DFT results

* AlInY2N4 (space group P3m1): PET-OMAD-S (machine-learned potential) energy of formation -1.05 eV per atom
* Zr2Hf2C (space group P-3m1): mBEEF density of states within about 0.2 eV of the Fermi level 0.625 states/eV per atom
* PbHgS (space group P3m1), lattice fixed to that of HgSnS: DFT-PBEsol mean distance to the nearest neighbour 2.821 Å, mean distance from the Pb site to its 6 nearest neighbours 2.956 Å
* SrCuSF (space group P4/nmm): r2SCAN+SOC theoretical band gap 2.02 eV [experiment: band gap 3.1 eV]
* Pb6S5Te (space group C2/m): DFT-HSE06 theoretical smallest direct gap 0.919 eV
* C5Ge4Si3 (space group P3m1): DFT-PBEsol energy of formation 0.56 eV per atom
* PbRhTiLi (space group F-43m), uniaxial strain ε = +1% along [001]: AM05 lowest optical phonon at the zone centre (negative if imaginary) 159.8 cm⁻¹, mean electronic relative permittivity 22.75, long-wavelength refractive index (mean over directions) 4.770
* Al3In5P8 (space group Cm): vdW-DF-cx (remark: doubtful: it includes the strain energy of another functional's geometry) energy of formation -0.33 eV per atom
* Al3Co3VNb2Li3 (space group Imm2): optPBE-vdW bulk modulus 139 GPa
* NaMnSb (space group P4/nmm): DFT (LDA) largest spin moment on one atom 4.493 μB [experiment: ordered moment 4.08 μB (for Mn, at 24 K, by neutron diffraction)]
* Ti5Ta (space group P-62m): SCAN+rVV10 (remark: doubtful: it includes the strain energy of another functional's geometry) energy of formation 0.06 eV per atom
* PtSnHfSe6 (space group R3), external pressure of 1.5 GPa: r2SCAN+D3(BJ) lattice constant a 6.437 Å, lattice constant c 17.83 Å, density 7.520 g/cm³, mean distance to the nearest neighbour 2.560 Å, shortest distance from Hf to its first shell of neighbours 2.670 Å, longest distance from Hf to its first shell of neighbours 2.683 Å
* B2NP (space group P-4m2), (001) plane strained biaxially by -2%: DFT-r2SCAN volume 8.4 Å³ per atom
* Cd4BeSe3Te2 (space group Imm2): DFT-PBEsol lowest optical phonon at the zone centre (negative if imaginary) 27.67 cm⁻¹
* CrZrWN3 (space group P3m1): PET-OMat-S (machine-learned potential) (remark: without LO-TO splitting) top optical phonon 620 cm⁻¹
* NiCuBa2O4 (space group C2/m), (001) plane strained biaxially by -1%: DFT-PBEsol lowest optical phonon at the zone centre (negative if imaginary) 42.17 cm⁻¹